Calculations on the (10-11) surface of hexagonal diamond Si (space group P63/mmc) (13.2 Å film, hydrogen-capped) with HSE12s yield a calculated lowest direct bandgap of 1.630 eV. Experiment gives bulk Si (phase not stated) a smallest direct gap of 3.4 eV (4 K). Calculations on Sr8Zn6SF27 (space group P-6) with M08-HX yield a calculated energy gap between occupied and unoccupied states of 5.738 eV and a max. atomic spin moment ms of 0.596 Bohr magnetons. With HISS, we obtain for the IrPTe (010) surface (space group Pca21) (6.1 Å film) a VBM depth below vacuum of 5.85 eV. Calculations on the XA-type Mn2CoGa (110) surface (4.0 Å film) with HISS yield a calculated energy gap of 0.00 eV. As measured, bulk Mn2CoGa (F-43m) has a band gap of 0 eV (metallic, no gap). Calculations on the AuAg2Sn4 (001) surface (space group C2/m) (11.0 Å film) with SevenNet-0 (machine-learned potential) yield an E_surf of 0.45 J m-2. With DFT (PBEsol), we obtain for a neutral V_{Na} center (site 1 of 2) in Na2LiRhCl6 (space group R3) (30-atom cell, from the pure elements) an E_f of 3.75 eV. With DFT (PBEsol), we obtain for the CaLaNiCu (110) surface (space group Amm2) (8.5 Å film) an E_surf of 0.88 J m-2. Calculations on In4Al3N7 (space group I-4m2) with hybrid DFT (HSE06) yield a calculated maximum bandgap in the neighbourhood of the Fermi energy of 1.903 eV and a calculated energy gap between occupied and unoccupied states of 1.903 eV.